Calculated properties

Q: What does PBE0@PBE give for Na3NO3 in I4cm, No. 108 (remark: doubtful)?
A: The computed widest band gap in the vicinity of the Fermi level is 3.607 eV.

Q: What does PBE give for HfSiZrTiO8 in Pmm2, No. 25?
A: The mean atomic volume is 17.9 Å³/atom.

Task: estimate the PBEsol result for the (010) FeNiB2 surface in P21/m, No. 11 (d_slab = 7.5 Å) (remark: doubtful).
Answer: E_vac − E_CBM 5.29 eV

Task: estimate the HSE06 result for ordered Hf0.25Zr0.75O2 in P-4m2, No. 115.
Answer: computed widest band gap in the vicinity of the Fermi level 5.814 eV and computed gap between the highest occupied and lowest unoccupied levels 5.814 eV

Q: What does PBE give for a neutral missing Si atom (VSi) (site 1 of 4) in ordered W0.75Mo0.25Si2 in P2/m, No. 10 (supercell of 24 atoms)?
A: The near-Fermi-level density of states (DOS, window half-width ≈ 0.4 eV) is 0.355 states/eV per atom.

Q: What does RPBE give for NaMnO2 in P2/c, No. 13?
A: The largest atomic spin magnetic moment is 3.473 μ_B.
In experiments on NaMnO2 (C2/m), the ordered moment is 2.92 μB (for Mn, neutron powder diffraction).

Q: What does revTPSS give for the (110) diamond cubic Si surface in Fd-3m, No. 227 (H-passivated thin film, t = 5.8 Å)?
A: The E_vac − E_CBM is 3.43 eV.

Task: estimate the PBE result for Sb substituting for Te (next to 2 Cd, 1 Mg and 1 Zn) in Mg2Cd3ZnTe6 in C222 (16.7% Sb).
Answer: cell parameter a 6.383 Å, unit-cell edge length b 20.15 Å, c-axis length 6.414 Å, mean dopant-site bond length (CN = 4) 2.780 Å and ΔV_atom/V_atom -0.230 %

Q: What does r2SCAN+D4 give for Cu6In3AlGa2O12 in P-31m, No. 162 (remark: doubtful: it includes the strain energy of another functional's geometry)?
A: The energy relative to the composition-weighted average of Cu2InGaO4 and Cu2InAlO4 in their P-3m1 forms is -0.408 meV/atom.

Q: What does PBE+D3(BJ) give for a sheet of P-AuBr (1 ML)?
A: The ionization potential (IP) is 5.34 eV.

Task: estimate the SevenNet-0 (machine-learned potential) result for the (010) SiO2 surface in Pna21, No. 33 (d_slab = 7.1 Å).
Answer: surface formation energy 1.89 J/m²
Experimentally, SiO2 (phase not stated) has a mean surface energy of 0.307 J/m² (silica).

Task: estimate the PBE result for Mn replacing Ti (MnTi) in TiTaO4 in I41md, No. 109 (1 out of 6).
Answer: near-Fermi-level density of states (DOS, window half-width ≈ 0.4 eV) 0.349 states/eV per atom, spin polarization ratio near the Fermi energy 60.27 %, net spin magnetisation per cell 8.97 μ_B and largest atomic spin magnetic moment 3.934 μ_B